Computed values

When trigonal Mo2W2S3Se5 (P3m1, no. 156) (-1.5% biaxial strain in the (0001) plane) is calculated with PBEsol, the calculated direct gap Eg,dir is 1.311 eV.
When rhombohedral In2Sc2YN5 (R3m, no. 160) (+3% biaxial strain in the (0001) plane) is calculated with mBJ, the calculated direct gap Eg,dir is 2.791 eV.
When InGaP2 (P3m1) (+1% uniaxial strain along [0001]) is calculated with PBEsol+D3(BJ), the calculated direct gap Eg,dir is 0.702 eV. As measured, unstrained Ga0.5In0.5P (alloy, F-43m) has a band gap of 1.98 eV.
We ran HSE06@PBE on rhombohedral aluminum oxide (R3m, no. 160) (+1.5% uniaxial strain along [11-20]) and found that its calculated direct gap Eg,dir is 5.692 eV. In the lab, unstrained Al2O3 (R-3c) shows a band gap of 8.8 eV.
When thallium indium disulfide-II (R-3m, no. 166) is calculated with HSE06@PBE, the calculated direct gap Eg,dir is 1.647 eV. Measurements on TlInS2 (layered, C2/c) find a smallest direct gap of 2.58 eV (10 K, absorption and reflection spectroscopy).
When MgLa2GeO6 (P4/mmm) is calculated with B3LYP, the calculated direct gap Eg,dir is 4.991 eV.
We ran PBEsol+D3(BJ) on orthorhombic Al3P2As (Imm2, no. 44) (+2.4% biaxial strain in the (001) plane, other dimensions held) and found that its calculated direct gap Eg,dir is 1.526 eV.
We ran HSE06@PBE on table salt (on the lattice of NaBr) and found that its calculated direct gap Eg,dir is 5.684 eV. As measured, unstrained NaCl (NaCl structure, Fm-3m) has a band gap of 8.6 eV.
We ran GFN1-xTB (tight binding) on orthorhombic ordered W0.5Mo0.5Se2 (Pmma, no. 51) and found that its calculated direct gap Eg,dir is 1.380 eV. Experimentally, W0.5Mo0.5Se2 (alloy, P63/mmc) has a smallest direct gap of 1.56 eV (optical absorption at room temperature).
We ran PBE0@PBE on NaInF4 (R-3m) and found that its calculated direct gap Eg,dir is 7.129 eV.
We ran HSE06@PBE on trigonal AlGa2P2As (P3m1, no. 156) (at 6 GPa) and found that its calculated direct gap Eg,dir is 2.637 eV.
We ran PBE+D3(BJ) on trigonal Sn3HfS2Se6 (P3m1, no. 156) and found that its calculated direct gap Eg,dir is 0.893 eV.